{"formula": "Ag₂CuAl₂", "sg": "R3m", "xc": "HSE", "calculated band gap [eV]": 0.00}
{"formula": "Be₂Hf", "sg": "P6/mmm", "case": "(11-20) face, 15.1 Å film", "xc": "MS0", "calculated band gap [eV]": 0.00}
{"formula": "Hf₂ZrIn₃", "sg": "Cmmm", "xc": "HSE", "calculated band gap [eV]": 0.00}
{"formula": "HfZr₄Se₁₀", "sg": "C2/m", "case": "2D form, 2 layers", "xc": "rVV10", "calculated band gap [eV]": 0.44}
{"formula": "Mg₂Cd₃S₃Te₂", "sg": "R3m", "case": "(11-20) face, 6.4 Å film", "xc": "SCAN+rVV10", "calculated band gap [eV]": 2.09}
{"formula": "K₂VCl₃F", "sg": "Immm", "case": "(010) face, 12.2 Å film", "xc": "HSE12s", "remark": "not the ground state", "calculated band gap [eV]": 3.59}
{"formula": "CsTlTe", "sg": "P3m1", "case": "(11-20) face, 7.5 Å film", "xc": "HSE", "calculated band gap [eV]": 1.61}
{"formula": "Nb₂WMo", "sg": "Fm-3m", "xc": "r²SCAN", "calculated band gap [eV]": 0.00}
{"formula": "2H-CuAlO2", "sg": "P63/mmc", "xc": "N12-SX", "calculated band gap [eV]": 3.55}
{"formula": "Sn₂MnTe₄", "sg": "C2/m", "case": "(100) face, 20.3 Å film", "xc": "HSE", "calculated band gap [eV]": 0.00}
{"formula": "Ba₅Se₃STe", "sg": "Cm", "xc": "HSE", "calculated band gap [eV]": 2.69}
{"formula": "Fe5Sn", "sg": "C2/m", "case": "(110) surface, 14.2 Å film", "xc": "HSE", "calculated band gap [eV]": 0.00}
{"formula": "BaAg₂GaGe", "sg": "P4/nmm", "xc": "HSE", "calculated band gap [eV]": 0.00}
{"formula": "RbAu2PSe4", "sg": "I222", "case": "(010) surface, 16.0 Å film", "xc": "HSE", "calculated band gap [eV]": 2.49}
{"formula": "CrPS4", "sg": "C2/m", "xc": "HSE", "calculated band gap [eV]": 2.02, "expt.": "optical gap 1.4 eV (optical absorption edge)"}
{"formula": "Mg₂Zn₃S₅", "sg": "Imm2", "case": "(100) face, 7.7 Å film", "xc": "GGA-PBEsol", "calculated band gap [eV]": 2.80}